Compound & Space group & Case & Theory & Remark & Result & observed \\
\hline
MgAg2SiS4 & I-4 & - & BLYP & - & me* 0.22 m_e & - \\
B2 IrAl & Pm-3m & - & LDA & - & heat of formation -0.97 eV per atom & formation enthalpy = -185 kJ/mol (give or take 0.018, by direct synthesis calorimetry) \\
AlCu intermetallic & P-6m2, hexagonal & uniaxially strained by +2% along [1-100], zero transverse strain & PBE & - & lowest q = 0 optical phonon frequency ν_opt (minus sign if imaginary) 166.8 cm-1 & - \\
yttrium lutetium tantalum oxide YLuTa2O8 & C2, monoclinic & - & r2SCAN & - & directionally averaged hole effective mass (harmonic mean) 1.847 m_e & - \\
HfMoO4 & P21 & - & TPSS & doubtful: it includes the strain energy of another functional's geometry & heat of formation -2.60 eV per atom & - \\
ordered HgSe0.8Te0.2 & I-4m2, tetragonal & -3% uniaxial deformation along [001] & PBEsol & - & total energy per atom referenced to zero strain 1.704 meV per atom; σ_uniaxial (tensile > 0) -0.583 GPa & - \\
Cu2Pt3 & P-3m1 & - & SevenNet-0 (machine-learned potential) & - & lowest q = 0 optical phonon frequency ν_opt (minus sign if imaginary) 64.40 cm-1 & - \\
indium gallium aluminum phosphide InGa3Al2P6 & P3m1, trigonal & - & r2SCAN & doubtful: it includes the strain energy of another functional's geometry & heat of formation -0.55 eV per atom & - \\
vanadium tin platinum sulfide VSn2PtS8 & - & 2D sheet, biaxial in-plane strain ε = +1.6% & PBE & - & density of electronic states g(E) within roughly 0.2 eV on either side of the Fermi level 0.255 states/eV per atom; spin polarization ratio near the Fermi energy 99.65 %; largest atomic spin magnetic moment 0.907 Bohr magnetons & - \\
PdO & P63mc & - & MACE-MPA-0 (machine-learned potential) & - & average volume per atom 12.6 Å³ per atom & PdO (P42/mmc): volume = 12.23 Å³/atom (diffraction) \\
trigonal Ge2Bi2Te5 & - & biaxially strained by -0.5% in the (0001) plane & HSE06@PBE & - & computed lowest direct band-gap energy E_dir 1.053 eV & - \\
platinum palladium nickel germanide PtPd2NiGe4 & Pm, monoclinic & - & PBEsol & - & density of electronic states g(E) within roughly 0.2 eV on either side of the Fermi level 0.297 states/eV per atom & - \\
Cs2Ag2Br3Cl3 & Fmm2, orthorhombic & - & PET-OMAD-S (machine-learned potential) & - & GH 9.69 GPa; aggregate Young's modulus Y (VRH) 24.92 GPa; Voigt-Reuss-Hill Poisson ratio ν_VRH 0.286; speed of sound (longitudinal, polycrystalline) 2.618 km s⁻¹; S-wave velocity of the polycrystalline material 1.433 km s⁻¹; elastic Debye temperature θD 154.6 K & - \\
LiLaHfZrO6 & I-4 & - & HSE06@PBE & - & computed lowest direct band-gap energy E_dir 5.783 eV & - \\
Co2OS & P-6m2 & - & BLYP & without LO-TO splitting & highest-frequency Γ mode without LO–TO splitting 372 cm-1 & - \\
CrI3 & - & sheet & SCAN & - & electron affinity 4.23 eV & - \\